DFT results

When rhombohedral Cd<sub>4</sub>SSe<sub>4</sub>Sn in R3m is calculated with DFT-LDA, the theoretical band gap is 0.00 eV.

We ran HSE on orthorhombic tungsten disilicide in Pnma (+1.6% (001) biaxial strain, out-of-plane dimension fixed) and found that its theoretical band gap is 0.00 eV. Experiment gives WSi2 (hexagonal, P6222) a band gap of 0.4 eV (film, resistivity vs temperature).

We ran r2SCAN+D4 on monoclinic Cu<sub>2</sub>Si<sub>2</sub>Zn in C2/m (biaxial ε<sub>∥</sub> = -2%, (001) plane) and found that its theoretical band gap is 0.00 eV.

We ran HISS on tetragonal Bi<sub>2</sub>ClLaO<sub>4</sub> in P4/mmm (lattice parameters set to TmBi<sub>2</sub>O<sub>4</sub>Cl values) and found that its theoretical band gap is 2.81 eV. In experiments on unstrained Bi2ClLaO4 (P21/c), the band gap is 2.79 eV (powder, optical absorption edge).